Simulation summary

PdCo2Fe2 (space group #160); DFT (r2SCAN); largest local magnetic moment (spin contribution) 3.047 Bohr magnetons
carbon (space group #227); DFT-LDA; Poisson's ratio (Hill) 0.082; hardness (Vickers, empirical estimate) 81.45 GPa; longitudinal wave velocity of the polycrystalline aggregate 18.14 km s⁻¹; v_t (polycrystal) 12.24 km s⁻¹; Debye temperature derived from elastic moduli 2248 K [experimental value: Poisson's ratio = 0.07 (diamond, indenter), Vickers hardness = 7000 kgf/mm², or 68.65 GPa (diamond), longitudinal speed of sound = 18.108 km/s (cubic, 298 K, quasi-isotropic), transverse speed of sound = 12.31 km/s (cubic, 298 K, quasi-isotropic), Debye temperature = 2230 K (compiled low-temperature limit)]
monoclinic hafnium dioxide (space group #14), -1% biaxial strain in the (001) plane; DFT (PBE); electron effective mass 1.44 mₑ
TlAuTe2 (space group #119), -2.25% biaxial strain in the (001) plane; MACE-MPA-0 (machine-learned potential); cell volume per atom 30.3 Å³/atom
CrMnTe2 (space group Pnnm), -0.75% biaxial strain in the (001) plane; PET-OMat-S (machine-learned potential); cell volume per atom 23.1 Å³/atom
MgSn7O8 (space group R3m); DFT (PBE); calculated direct band gap 0.422 eV
Ti2SnPb3O9 (space group #8), -0.5% uniaxial strain along [010]; LDA+U (remark: doubtful: the cell may not be fully relaxed); electron effective mass 1.32 mₑ
PbSi4C5 (space group I-4); DFT (PBEsol); cell volume per atom 11.5 Å³/atom